Computed values

According to r2SCAN meta-GGA, stannite Cu2ZnSiTe4 (space group I-42m) has a lattice thermal conductivity along a at 300 K by the Boltzmann equation in r2SCAN of 9.20 W/(m K), a lattice thermal conductivity along b at 300 K by the Boltzmann equation in r2SCAN of 9.20 W/(m K), a lattice thermal conductivity along c at 300 K by the Boltzmann equation in r2SCAN of 7.30 W/(m K), a free path beyond which half of the heat is carried at 300 K by the Boltzmann equation in r2SCAN of 141.3 nm, a mean lattice thermal conductivity with one isotope of each element at 300 K by the Boltzmann equation in r2SCAN of 8.79 W/(m K) and a share of the heat-carrying phonons' scattering that is by four-phonon collisions at 300 K by the Boltzmann equation in r2SCAN of 16.0 %.
According to r2SCAN+rVV10, CaCd2Se3 (space group Imm2) has a lattice thermal conductivity along a at 300 K by the Boltzmann equation in r2SCAN of 2.94 W/(m K), a lattice thermal conductivity along b at 300 K by the Boltzmann equation in r2SCAN of 1.83 W/(m K), a lattice thermal conductivity along c at 300 K by the Boltzmann equation in r2SCAN of 1.67 W/(m K), a free path beyond which half of the heat is carried at 300 K by the Boltzmann equation in r2SCAN of 20.5 nm, a mean lattice thermal conductivity with one isotope of each element at 300 K by the Boltzmann equation in r2SCAN of 2.17 W/(m K) and a share of the heat-carrying phonons' scattering that is by four-phonon collisions at 300 K by the Boltzmann equation in r2SCAN of 21.3 %.
At the r2SCAN+rVV10 level, Bi2TeS2 (space group R-3m) shows a lattice thermal conductivity along a at 300 K by the Boltzmann equation in r2SCAN of 2.38 W/(m K), a lattice thermal conductivity along b at 300 K by the Boltzmann equation in r2SCAN of 2.38 W/(m K), a lattice thermal conductivity along c at 300 K by the Boltzmann equation in r2SCAN of 0.73 W/(m K), a free path beyond which half of the heat is carried at 300 K by the Boltzmann equation in r2SCAN of 13.4 nm, a mean lattice thermal conductivity with one isotope of each element at 300 K by the Boltzmann equation in r2SCAN of 1.84 W/(m K) and a share of the heat-carrying phonons' scattering that is by four-phonon collisions at 300 K by the Boltzmann equation in r2SCAN of 12.3 %.
According to r2SCAN+rVV10, Al4SnSb2Te (space group I-42m) has a lattice thermal conductivity along a at 300 K by the Boltzmann equation in r2SCAN of 28.18 W/(m K), a lattice thermal conductivity along b at 300 K by the Boltzmann equation in r2SCAN of 28.18 W/(m K), a lattice thermal conductivity along c at 300 K by the Boltzmann equation in r2SCAN of 24.46 W/(m K), a free path beyond which half of the heat is carried at 300 K by the Boltzmann equation in r2SCAN of 263.7 nm, a mean lattice thermal conductivity with one isotope of each element at 300 K by the Boltzmann equation in r2SCAN of 28.47 W/(m K) and a share of the heat-carrying phonons' scattering that is by four-phonon collisions at 300 K by the Boltzmann equation in r2SCAN of 14.7 %.
According to r2SCAN meta-GGA, Cd2OTe (space group I-42d) (remark: without scattering by electrons) has a lattice thermal conductivity along a at 300 K by the Boltzmann equation in r2SCAN of 2.43 W/(m K), a lattice thermal conductivity along b at 300 K by the Boltzmann equation in r2SCAN of 2.43 W/(m K), a lattice thermal conductivity along c at 300 K by the Boltzmann equation in r2SCAN of 2.34 W/(m K), a mean lattice thermal conductivity with one isotope of each element at 300 K by the Boltzmann equation in r2SCAN of 2.43 W/(m K) and a lattice thermal conductivity in its best direction at 300 K by the Boltzmann equation in r2SCAN of 2.43 W/(m K).
At the r2SCAN+rVV10 level, MgCd2ZnSe4 (space group I-4) shows a lattice thermal conductivity along a at 300 K by the Boltzmann equation in r2SCAN of 5.21 W/(m K), a lattice thermal conductivity along b at 300 K by the Boltzmann equation in r2SCAN of 5.21 W/(m K), a lattice thermal conductivity along c at 300 K by the Boltzmann equation in r2SCAN of 4.80 W/(m K), a free path beyond which half of the heat is carried at 300 K by the Boltzmann equation in r2SCAN of 139.4 nm, a mean lattice thermal conductivity with one isotope of each element at 300 K by the Boltzmann equation in r2SCAN of 5.17 W/(m K) and a share of the heat-carrying phonons' scattering that is by four-phonon collisions at 300 K by the Boltzmann equation in r2SCAN of 17.9 %.
According to r2SCAN meta-GGA, Ca3CdO4 (space group Pmmn) has a lattice thermal conductivity along a at 300 K by the Boltzmann equation in r2SCAN of 24.60 W/(m K), a lattice thermal conductivity along b at 300 K by the Boltzmann equation in r2SCAN of 10.21 W/(m K), a lattice thermal conductivity along c at 300 K by the Boltzmann equation in r2SCAN of 8.89 W/(m K), a free path beyond which half of the heat is carried at 300 K by the Boltzmann equation in r2SCAN of 128.3 nm, a mean lattice thermal conductivity with one isotope of each element at 300 K by the Boltzmann equation in r2SCAN of 14.77 W/(m K) and a share of the heat-carrying phonons' scattering that is by four-phonon collisions at 300 K by the Boltzmann equation in r2SCAN of 7.3 %.
At the r2SCAN meta-GGA level, Ca2Sn3O8 (space group C2/m) shows a lattice thermal conductivity along a at 300 K by the Boltzmann equation in r2SCAN of 8.23 W/(m K), a lattice thermal conductivity along b at 300 K by the Boltzmann equation in r2SCAN of 11.40 W/(m K), a lattice thermal conductivity along c at 300 K by the Boltzmann equation in r2SCAN of 12.80 W/(m K), a free path beyond which half of the heat is carried at 300 K by the Boltzmann equation in r2SCAN of 68.7 nm, a mean lattice thermal conductivity with one isotope of each element at 300 K by the Boltzmann equation in r2SCAN of 10.70 W/(m K) and a share of the heat-carrying phonons' scattering that is by four-phonon collisions at 300 K by the Boltzmann equation in r2SCAN of 2.9 %.
Experimentally, TiS3 (P21/m) has a thermal conductivity of 3.5 W/(m K) (polycrystal, 95% dense, laser flash diffusivity from 323 K). At the r2SCAN+D4 level, titanium trisulphide (space group P21/m) shows a lattice thermal conductivity along a at 300 K by the Boltzmann equation in r2SCAN of 7.61 W/(m K), a lattice thermal conductivity along b at 300 K by the Boltzmann equation in r2SCAN of 16.59 W/(m K), a lattice thermal conductivity along c at 300 K by the Boltzmann equation in r2SCAN of 1.58 W/(m K), a share of the heat-carrying phonons' scattering that is by four-phonon collisions at 300 K by the Boltzmann equation in r2SCAN of 10.5 %, a free path beyond which half of the heat is carried at 300 K by the Boltzmann equation in r2SCAN of 37.3 nm and a mean lattice thermal conductivity with one isotope of each element at 300 K by the Boltzmann equation in r2SCAN of 8.62 W/(m K).
According to r2SCAN meta-GGA, ScAl3N4 (space group Amm2) has a lattice thermal conductivity along a at 300 K by the Boltzmann equation in r2SCAN of 117.45 W/(m K), a lattice thermal conductivity along b at 300 K by the Boltzmann equation in r2SCAN of 71.94 W/(m K), a lattice thermal conductivity along c at 300 K by the Boltzmann equation in r2SCAN of 70.24 W/(m K), a free path beyond which half of the heat is carried at 300 K by the Boltzmann equation in r2SCAN of 88.1 nm, a mean lattice thermal conductivity with one isotope of each element at 300 K by the Boltzmann equation in r2SCAN of 86.60 W/(m K) and a share of the heat-carrying phonons' scattering that is by four-phonon collisions at 300 K by the Boltzmann equation in r2SCAN of 2.0 %.
At the r2SCAN+rVV10 level, FeAl2Se4 (space group P-3m1) (remark: without scattering by spins) shows a lattice thermal conductivity along a at 300 K by the Boltzmann equation in r2SCAN of 6.35 W/(m K), a lattice thermal conductivity along b at 300 K by the Boltzmann equation in r2SCAN of 6.35 W/(m K), a lattice thermal conductivity along c at 300 K by the Boltzmann equation in r2SCAN of 0.97 W/(m K), a mean lattice thermal conductivity with one isotope of each element at 300 K by the Boltzmann equation in r2SCAN of 4.64 W/(m K) and a lattice thermal conductivity in r2SCAN with dispersion forces at 300 K in the best direction of 6.4 W/(m K).
At the r2SCAN meta-GGA level, NaTa3O8 (space group Ibam) shows a lattice thermal conductivity along a at 300 K by the Boltzmann equation in r2SCAN of 4.04 W/(m K), a lattice thermal conductivity along b at 300 K by the Boltzmann equation in r2SCAN of 2.99 W/(m K), a lattice thermal conductivity along c at 300 K by the Boltzmann equation in r2SCAN of 2.44 W/(m K), a free path beyond which half of the heat is carried at 300 K by the Boltzmann equation in r2SCAN of 8.0 nm, a mean lattice thermal conductivity with one isotope of each element at 300 K by the Boltzmann equation in r2SCAN of 3.16 W/(m K) and a share of the heat-carrying phonons' scattering that is by four-phonon collisions at 300 K by the Boltzmann equation in r2SCAN of 12.9 %.
According to r2SCAN meta-GGA, double perovskite Ca2AlTaO6 has a lattice thermal conductivity along a at 300 K by the Boltzmann equation in r2SCAN of 6.55 W/(m K), a lattice thermal conductivity along b at 300 K by the Boltzmann equation in r2SCAN of 6.18 W/(m K), a lattice thermal conductivity along c at 300 K by the Boltzmann equation in r2SCAN of 6.43 W/(m K), a free path beyond which half of the heat is carried at 300 K by the Boltzmann equation in r2SCAN of 37.0 nm, a mean lattice thermal conductivity with one isotope of each element at 300 K by the Boltzmann equation in r2SCAN of 6.49 W/(m K) and a share of the heat-carrying phonons' scattering that is by four-phonon collisions at 300 K by the Boltzmann equation in r2SCAN of 6.1 %.
At the r2SCAN meta-GGA level, K2AgP (space group Cmcm) shows a lattice thermal conductivity along a at 300 K by the Boltzmann equation in r2SCAN of 1.57 W/(m K), a lattice thermal conductivity along b at 300 K by the Boltzmann equation in r2SCAN of 1.46 W/(m K), a lattice thermal conductivity along c at 300 K by the Boltzmann equation in r2SCAN of 2.05 W/(m K), a free path beyond which half of the heat is carried at 300 K by the Boltzmann equation in r2SCAN of 10.5 nm, a mean lattice thermal conductivity with one isotope of each element at 300 K by the Boltzmann equation in r2SCAN of 1.70 W/(m K) and a share of the heat-carrying phonons' scattering that is by four-phonon collisions at 300 K by the Boltzmann equation in r2SCAN of 12.8 %.
According to r2SCAN meta-GGA, TmOF (space group P21/c) has a lattice thermal conductivity along a at 300 K by the Boltzmann equation in r2SCAN of 6.24 W/(m K), a lattice thermal conductivity along b at 300 K by the Boltzmann equation in r2SCAN of 8.23 W/(m K), a lattice thermal conductivity along c at 300 K by the Boltzmann equation in r2SCAN of 9.86 W/(m K), a free path beyond which half of the heat is carried at 300 K by the Boltzmann equation in r2SCAN of 34.4 nm, a mean lattice thermal conductivity with one isotope of each element at 300 K by the Boltzmann equation in r2SCAN of 8.20 W/(m K) and a share of the heat-carrying phonons' scattering that is by four-phonon collisions at 300 K by the Boltzmann equation in r2SCAN of 6.6 %.
At the r2SCAN meta-GGA level, Sr4RuO6 (space group R-3c) (remark: without scattering by spins) shows a lattice thermal conductivity along a at 300 K by the Boltzmann equation in r2SCAN of 3.88 W/(m K), a lattice thermal conductivity along b at 300 K by the Boltzmann equation in r2SCAN of 3.88 W/(m K), a lattice thermal conductivity along c at 300 K by the Boltzmann equation in r2SCAN of 5.02 W/(m K), a mean lattice thermal conductivity with one isotope of each element at 300 K by the Boltzmann equation in r2SCAN of 4.27 W/(m K) and a lattice thermal conductivity in its best direction at 300 K by the Boltzmann equation in r2SCAN of 5.02 W/(m K).